## VWMoGe6 (No. 42), (100) slab, film thickness 7.0 Å
r2SCAN+rVV10 results
density of states within about 0.2 eV of the Fermi level: 0.590 states/eV per atom
spin polarisation near the Fermi level: -7.61 %
largest spin moment on one atom: 2.177 μB

## CrMnAl (I4mm), Nb substituting for Cr, 1 in 9
HSE03 results
density of states within about 0.4 eV of the Fermi level: 0.463 states/eV per atom

## Al3BNP3 (No. 8), (010) slab, film thickness 7.0 Å
PET-OMAD-S+D3(BJ) (machine-learned potential) results
surface energy: 1.01 J/m2

## In5Ga2AsSb6 (P1), neutral In-on-Ga antisite (next to 2 As and 2 Sb), 28-atom cell, from the pure elements
DFT-HSE06 results
remark: doubtful: it includes the strain energy of another functional's geometry
formation energy: -0.18 eV

## CaMgGe4O10 (No. 26)
DFT-r2SCAN results
energy of mixing from CaGe2O5 and MgGe2O5 in the Pbam structure: 8.447 meV/atom

## In3Al2N2P3 (Imm2)
DFT-PBEsol results
volume: 18.8 Å³/atom

## FeRhNi2 (No. 139), (100) slab, film thickness 3.6 Å
PBEsol+SOC results
work function: 4.81 eV

## Si2C (No. 10), (010) slab, film thickness 7.7 Å
DFT-HSE06 results
work function: 4.55 eV

## Fe2Pd5 (No. 2), Al_Fe, 1 in every 8 substituted
DFT (LDA) results
remark: doubtful: it includes the strain energy of another functional's geometry
substitution energy: -2.30 eV

## Zr2PdAu3 (No. 99), Li_Pd, 1 in every 4 substituted
PET-OMat-S (machine-learned potential) results
substitution energy: 1.19 eV

## CuTiGe (No. 186)
DFT-HSE06 results
density of states within about 0.4 eV of the Fermi level: 0.309 states/eV per atom

## Fr2KRuF6 (No. 225), neutral K_Fr, cell size N_atoms = 30
HISS results
net spin moment of the cell: 3 μB
largest spin moment on one atom: 0.755 μB

## MgLa2CoC (P4/mmm), B substituting for C, 1 in 6
DFT-PBEsol results
density of states within about 0.4 eV of the Fermi level: 0.687 states/eV per atom

## ordered CdS0.5Se0.5 (No. 160), neutral V_Se (site 1 of 4), cell size N_atoms = 48
DFT-r2SCAN results
mean outward shift of the defect site's first shell of neighbours: -0.371 Å
largest shift of a host atom: 0.735 Å

## InGa4AlSb6 (No. 3)
DFT-HSE06 results
calculated widest gap near the Fermi level: 0.815 eV
calculated gap between filled and empty levels: 0.815 eV

## NiTeO2 (No. 166), N_O, 1 in every 16 substituted
DFT-PBEsol results
density of states within about 0.4 eV of the Fermi level: 0.502 states/eV per atom
spin polarisation near the Fermi level: -3.81 %
largest spin moment on one atom: 1.334 μB

## BaCu4Se3 (No. 63), neutral V_Se (3-fold site), 32-atom supercell, referenced to the pure elements
r2SCAN+D3(BJ)+SOC results
remark: doubtful: it includes the strain energy of another functional's geometry
formation energy: 2.79 eV

## BaZn2Ga6 (No. 123), neutral V_Zn, 36-atom supercell, referenced to the pure elements
DFT-r2SCAN results
formation energy: 0.90 eV

## KZnP (P63/mmc)
DFT-PBEsol results
formation energy: -0.45 eV/atom

## DyCu4In (No. 216), Cd_In, 1 in every 4 substituted
DFT-PBEsol results
density of states within about 0.4 eV of the Fermi level: 1.184 states/eV per atom
spin polarisation near the Fermi level: -72.76 %
net spin moment of the cell: 19.48 μB
largest spin moment on one atom: 4.749 μB

## Co3Zn (P-6m2), (11-20) surface, 3.8 Å film
DFT-HSE06 results
remark: doubtful: the cells may be in different spin or electronic states, so their differences needn't come from the stated change
work function: 3.94 eV

## NiAu4Zn3 (No. 123), (110) slab, film thickness 6.6 Å
AM05 results
work function: 4.80 eV

## InGa3N4 (I-42m), (100) surface, 9.3 Å film
HISS results
calculated band gap: 2.04 eV
expt.: InGa3N4 (alloy, P63mc): band gap 2.55 eV (film, 105 nm, 295 K, optical transmission)

## TaTe4 (No. 15)
N12 results
calculated gap between filled and empty levels: 0.000 eV

## Ti4GaGeN2 (No. 187)
DFT-r2SCAN results
formation energy: -1.32 eV/atom

## RbCaCl3 (No. 127), (101) slab, film thickness 8.7 Å
LAK results
electron affinity: 2.26 eV

## CdNiC2O6 (No. 148)
DFT (LDA) results
largest spin moment on one atom: 1.556 μB

## B2O3-II, (010) slab, film thickness 4.6 Å
HISS results
calculated band gap: 9.12 eV
expt.: bulk B2O3 (amorphous): optical gap 7.2 eV (UV absorption edge)

## GaSF (Pnnm), sheet, 2 layers
rVV10 results
cleavage energy: 0.45 J/m2

## La6AlSb2, (10-10)-oriented film, thickness t ≈ 7 Å (ordered-cell indices), Y substitution at the outermost La sites
EV93 results
density of states within about 0.2 eV of the Fermi level: 1.803 states/eV per atom

## ramsdellite TiO2 (No. 62), W_Ti, 1 in every 8 substituted
DFT-r2SCAN results
remark: doubtful: differences from other cells or methods may come from unequal k-meshes, smearings or other settings
largest spin moment on one atom: 0.566 μB

## Y2Co2Ga (No. 127), neutral V_Co, cell size N_atoms = 30
PBEsol+DMFT results
largest lasting moment of a d shell in the paramagnet: 0.386 μB
largest instantaneous moment of a d shell: 1.474 μB